ordered Sr0.5Ca0.5MgCu2 (space group No. 123), superlattice with a 1 + 1 repeat
functional: r2SCAN
density of states within about 0.4 eV of the Fermi energy: 0.418 states/eV per atom

MgZnO2 (space group P4/mmm), 1 + 1 superlattice
functional: PBEsol0
B0: 192 GPa

Cu3Ag3In2 (space group R-3m), 1 + 1 superlattice
functional: WC
density of states within about 0.4 eV of the Fermi energy: 0.309 states/eV per atom

LaFeAl3 (space group No. 221)
functional: PBEsol
density of states within about 0.4 eV of the Fermi energy: 0.364 states/eV per atom
arithmetic mean of the Voigt and Reuss shear moduli: 69.26 GPa
VRH-averaged elastic modulus E: 166.8 GPa
elastic modulus C11: 238.9 GPa
elastic modulus C12: 21.52 GPa
elastic modulus C44: 50.80 GPa

Ca4LaLuGe2N2 (space group No. 123), superlattice with a 2 + 2 repeat
functional: r2SCAN
mass per unit volume: 4.917 g cm⁻³
mean distance to the closest neighbouring atom: 2.556 Å
a-axis length: 4.759 Å
cell length c: 19.31 Å
average bond length from La to its 2 closest atoms: 2.541 Å
average bond length from Lu to its 2 closest atoms: 2.285 Å

ordered Mg2.5Cd2.5Y (space group No. 47), superlattice with a 1 + 1 repeat
functional: PBEsol
V/N: 22.4 Å³ per atom

GePoTe (space group No. 11)
functional: LDA
density of states within about 0.4 eV of the Fermi energy: 0.481 states/eV per atom

NbAu4Ag (space group No. 123)
functional: PET-MAD-S 1.6 (machine-learned potential)
V/N: 17.8 Å³ per atom

MgZnSi (space group No. 59), superlattice with a 2 + 2 repeat
functional: PBEsol
ΔHf: 0.01 eV per atom

LiPdAu (space group No. 74), superlattice with a 1 + 1 repeat
functional: PBEsol+DMFT
largest screened d-shell local moment in the paramagnetic phase: 0.019 μ_B
max. instantaneous d moment: 0.567 μ_B
m*/m_band: 1.020

Sr3NBi (space group No. 194)
functional: PBEsol
ΔHf: -0.95 eV per atom

SrAuBi (space group No. 186)
functional: HSE06
calculated E_gap: 0.00 eV

KErO2 (space group R-3m)
functional: r2SCAN
V/N: 15.8 Å³ per atom
experiment: volume = 15.78 Å³/atom (diffraction)

Co2Cu2NiAg (space group No. 8), superlattice with a 2 + 2 repeat
functional: EAM (force field)
arithmetic mean of the Voigt and Reuss shear moduli: 38.53 GPa
VRH-averaged elastic modulus E: 104.9 GPa
ν_VRH: 0.362
longitudinal acoustic velocity (polycrystalline average): 4.431 km/s
polycrystalline transverse sound velocity: 2.062 km/s
θD from the mean sound velocity: 297.3 K

PbMgSnSe3 (space group No. 156)
functional: PET-OMat-S (machine-learned potential)
V/N: 26.3 Å³ per atom

Au2MnRhS4 (space group P2/c), 2 + 2 superlattice
functional: HISS
remark: doubtful: the cell isn't fully relaxed
V/N: 18.1 Å³ per atom

La2AgPb (space group No. 225)
functional: HSE06
calculated E_gap: 0.00 eV

IrRhGe2 (space group No. 26), superlattice with a 1 + 1 repeat
functional: AM05
remark: doubtful: it includes the strain energy of another functional's geometry
ΔHf: -0.46 eV per atom

YCrO4 (space group No. 141)
functional: HSE06
magnetic moment per atom: 0.17 μ_B/atom

Cs2BiSbS4 (space group No. 160), superlattice with a 2 + 2 repeat
functional: r2SCAN
harmonic average of the effective mass of holes over crystal directions: 1.913 m_0

PbAt2, two-dimensional crystal
functional: rev-vdW-DF2
ionization energy: 6.11 eV

Ga4P2SbAs (space group Pm), 2 + 2 superlattice
functional: r2SCAN
harmonic average of the effective mass of holes over crystal directions: 0.192 m_0

MnCoN2 (space group No. 115), superlattice with a 1 + 1 repeat
functional: PBEsol+DMFT
calculated E_gap: 0.00 eV

RuC (space group No. 187)
functional: MS-PBEl
ΔHf: 0.68 eV per atom

Ti3V3MoFe (space group R-3), 2 + 2 superlattice
functional: MACE-MPA-0 (machine-learned potential)
remark: doubtful: it relaxed to a cell whose proportions differ from the given one's by over 8%
ΔHf: -0.03 eV per atom

V6GaIr (space group No. 200), superlattice with a 1 + 1 repeat
functional: r2SCAN
V/N: 13.5 Å³ per atom

Pt4Ag2InGa (space group P4/mmm), 2 + 2 superlattice
functional: v2-sregTM
density of states within about 0.4 eV of the Fermi energy: 0.286 states/eV per atom

Rh6CoNi (space group P4/mmm), 1 + 1 superlattice
functional: MACE-MPA-0 (machine-learned potential)
arithmetic mean of the Voigt and Reuss shear moduli: 128.4 GPa
VRH-averaged elastic modulus E: 329.3 GPa
ν_VRH: 0.282
longitudinal acoustic velocity (polycrystalline average): 6.140 km/s
polycrystalline transverse sound velocity: 3.383 km/s
θD from the mean sound velocity: 470.3 K

ordered Hf1.5Ti1.5Al (space group No. 25), superlattice with a 1 + 1 repeat
functional: LDA
calculated E_gap: 0.00 eV

MgCrN2 (space group No. 194)
functional: PET-OMat-S (machine-learned potential)
B0: 240 GPa

Li2SiS3 (space group No. 9)
functional: r2SCAN
effective mass of electrons: 0.48 m_0

RhAl2 (space group No. 225)
functional: WC
density of states within about 0.4 eV of the Fermi energy: 0.454 states/eV per atom